DFT-PBEsol run on Ti2Mo2CN (Imm2) finished: density of states within about 0.2 eV of the Fermi level = 0.739 states/eV per atom
DFT-PBE run on Sc2InGaN4 (P3m1) finished: formation energy = -0.9 eV/atom
DFT-PBEsol run on Sc2GaAlN4 (P3m1), +1.6% biaxial strain in the (0001) plane finished: strain normal to the (0001) plane = -1.905 %
r2SCAN+D4 run on Mg2SbTe2 (P63/mmc) finished: formation energy = -0.4 eV/atom
DFT-PBEsol run on AlZnEuP₂ (P2₁/m, monoclinic) finished: largest spin moment on one atom = 6.714 μB
DFT (r2SCAN) run on WPdGe (P-62m), on the lattice of TiPdGe finished: density of states within about 0.2 eV of the Fermi level = 0.743 states/eV per atom
PBE+U run on Mn₂Na₂Sb₂O₇ (P3̄m1, trigonal) finished: largest spin moment on one atom = 4.000 μB
DFT-PBE run on ordered Cd₀.₅Zn₀.₅S (R3m, rhombohedral), +2.25% [112̄0]/[11̄00] shear strain finished: computed smallest direct gap = 1.222 eV
HSE06@PBE run on Ge2SeTe, sheet, +6% biaxial strain in its plane finished: ionization potential = 5.1 eV
DFT-PBEsol run on cubic strontium zirconate (Pm3̄m, cubic) finished: volume = 14 Å³/atom [measured: SrZrO3 (Pnma): volume = 13.79 Å³/atom (diffraction)]
WC run on half-Heusler BiFeNb (F4̄3m, cubic) finished: computed band gap = 0.6 eV
DFT-PBEsol run on Al₅GaN₆ (R3, rhombohedral) finished: hole mass (harmonic mean over directions) = 0.635 m_e